DFT results

## L10 PtHg
OFR2 results
longitudinal speed of sound: 3.40 km/s
transverse speed of sound: 1.37 km/s
Debye temperature: 178 K
experiment: PtHg (tetragonal, P4/mmm): Debye temperature 206 K (199Hg Mössbauer recoil-free fraction)

## calcite-type iron borate
HSEsol results
calculated band gap: 3.65 eV

## orthorhombic calcium zirconate [Pnma, orthorhombic]
DFT (LDA) results
formation energy: -3.67 eV per atom
experiment: formation enthalpy -1776 kJ/mol (powder, 298.15 K, hydrofluoric acid solution calorimetry)

## zhangpeishanite (barium fluorochloride)
r2SCAN0 results
elastic constant C33: 66.8 GPa
elastic constant C44: 21.7 GPa
elastic constant C66: 25.2 GPa
experiment: C33 65.6 GPa (sound velocities), C44 20.4 GPa (sound velocities), C66 23.8 GPa (sound velocities)

## EuIn2As2 [P63/mmc, hexagonal]
r2SCAN+D3 results
volume: 27.3 Å³ per atom
experiment: volume 27.42 Å³/atom (90 K, diffraction)

## lithium trihydrogen selenite (Li(H2SeO3)(HSeO3)) [Pc, monoclinic]
SCAN results
formation energy: -1.14 eV per atom
experiment: formation enthalpy -1371.7 kJ/mol (single crystal, 298.15 K, solution calorimetry)

## ZrGeTe4 [Cmc21, orthorhombic]
PBE+D3 results
formation energy: -0.52 eV per atom

## scheelite-type barium tungstate [I41/a, tetragonal]
AM05 results
lattice constant a: 5.636 Å
lattice constant c: 12.684 Å
experiment: a = 5.63, c = 12.73 Å (H0_4 type)